We ran an estimate of Ce³⁺'s light (PBEsol ΔSCF and a learned potential's force constants, scaled to measurement) on LuYF6 (P-6, #174) and found that its estimated Ce³⁺ 5d→4f emission energy is 5.02 eV.